Simulation summary

LDA predicts that BiCuSeO (space group P4/nmm) has a theoretical bandgap energy of 0.15 eV. When it is measured, the band gap is 0.82 eV (ZrSiCuAs type).

r2SCAN+rVV10 predicts that SrBi₂O₆ (space group P3̄1m) has a theoretical bandgap energy of 1.77 eV. Experimentally, it has an optical gap of 1.93 eV (diffuse reflectance).

LDA gives a (110) thin film of BeSnP₂ (about 10 Å thick (on the ordered crystal's own axes), with Sb for the outermost P) a theoretical bandgap energy of 0.45 eV.

LDA predicts that a 2D form of PbBrI (space group R3m) (3 layers) has a theoretical bandgap energy of 2.17 eV.

HSE06@PBE gives a 2D form of CdCl₂ (cadmium(II) chloride) (space group R3̄m) (1 layer) a theoretical bandgap energy of 5.31 eV. As measured, bulk CdCl2 (R-3m) has a band gap of 6.4 eV (single crystal, near-normal-incidence reflectance).

PBEsol gives Hg₂ZnSTe₂ (space group Imm2) a theoretical bandgap energy of 0.00 eV.

HSE06@PBE gives the (101̄0) facet of HgTe (mercuric telluride) (space group P3₂21) (5.5 Å film) a theoretical bandgap energy of 0.86 eV. Experimentally, bulk HgTe (F-43m) has a band gap of 0.0 eV (300 K).

PBEsol gives Pb₄TeSe₃ (space group C2/m) (remark: doubtful: it relaxed to a cell whose proportions differ from the given one's by over 8%) a theoretical bandgap energy of 0.29 eV.

PBE+D3(BJ) gives Ge2SiN4 (space group Pm) a theoretical bandgap energy of 2.90 eV.

optB88-vdW gives the (010) facet of Ru₃Al (space group Immm) (6.5 Å film) a theoretical bandgap energy of 0.00 eV.

PBEsol gives the (010) facet of Ta₂O₅ (tantalum(V) oxide) (space group Cmmm) (19.5 Å film) a theoretical bandgap energy of 0.92 eV. Measurements on bulk Ta2O5 (phase not stated) find a band gap of 4.2 eV (300 K).

LDA gives a 2D form of WMoS₂Se₂ (space group Cm) (1 layer) a theoretical bandgap energy of 1.72 eV. As measured, WMoS2Se2 (alloy, P63/mmc) has an optical gap of 1.74 eV (nanostructure, UV-Vis absorbance).

HSEsol predicts that the (112̄0) facet of InAl₂P₃ (space group P3m1) (8.0 Å film) has a theoretical bandgap energy of 2.09 eV.

HSE06@PBE predicts that wurtzite AlN (space group P63mc) has a theoretical bandgap energy of 5.47 eV. In experiments on it, the band gap is 6.2 eV (2H, direct).

PBEsol predicts that the (11-20) surface of InAl4P5 (space group R3m) (5.9 Å film) has a theoretical bandgap energy of 0.45 eV.

LDA gives CoCu (space group P4/mmm) a theoretical bandgap energy of 0.00 eV.

r2SCAN predicts that the (100) surface of NbNi3 (space group Pmmn) (6.3 Å film) has a theoretical bandgap energy of 0.00 eV.

PBE0@PBE gives the (101̄0) facet of Fe2P-type barium dichloride (6.9 Å film) a theoretical bandgap energy of 7.47 eV.

rev-vdW-DF2 predicts that CdMg₃Te₄ (space group Pm) has a theoretical bandgap energy of 1.80 eV. Measurements on CdMg3Te4 (alloy, F-43m) find a band gap of 2.8 eV (film).

PBE predicts that the (001) facet of Na₂LiNi₃O₆ (space group P1̄) (6.2 Å film) (remark: doubtful: the gap is so narrow that the bands may be crossed or inverted) has a theoretical bandgap energy of 0.06 eV.

TPSS predicts that the (001) facet of Cd₃SSe₂ (space group Immm) (5.9 Å film) has a theoretical bandgap energy of 0.00 eV.

LDA gives the (111) facet of β-MgPd₃ (4.5 Å film) a theoretical bandgap energy of 0.00 eV.

PBEsol gives the (10-10) surface of In (space group P63/mmc) (5.7 Å film) a theoretical bandgap energy of 0.00 eV. Measurements on bulk In (I4/mmm) find a band gap of 0 eV (a metal, no gap).

HSE06 predicts that a sheet of TlGaGe2Te2 (space group R3m) (1 layer) has a theoretical bandgap energy of 0.36 eV.

r2SCAN+SOC predicts that the (11-20) surface of TaNbN2 (space group P-6m2) (4.4 Å film) has a theoretical bandgap energy of 0.00 eV.

r2SCAN predicts that GeBi₂Te₄ (space group R3m) has a theoretical bandgap energy of 0.42 eV. In the lab, GeBi2Te4 (R-3m) shows a band gap of 0.2 eV.

HSE06@PBE predicts that wurtzite aluminium arsenide (space group P6₃mc) has a theoretical bandgap energy of 2.35 eV. As measured, AlAs (F-43m) has a band gap of 2.16 eV.

HSEsol gives Fe2Te3Se (space group Pm) a theoretical bandgap energy of 1.07 eV.

PW91 gives Ba2SrZrTi2O9 (space group P-3m1) a theoretical bandgap energy of 2.20 eV.

SCAN predicts that Ga₁₀P₈SbAs (space group Pm) has a theoretical bandgap energy of 0.57 eV.

HSE06@PBE predicts that a 2D form of Sb₂S₃ (antimony(III) sulfide) (space group R3̄m) (3 layers) has a theoretical bandgap energy of 0.72 eV. In experiments on bulk Sb2S3 (orthorhombic), the band gap is 1.7 eV (0 K, approximate).

HSE06 gives α-bismuth triselenide a theoretical bandgap energy of 0.58 eV. In the lab, it shows a band gap of 0.27 eV (tetradymite, 298 K).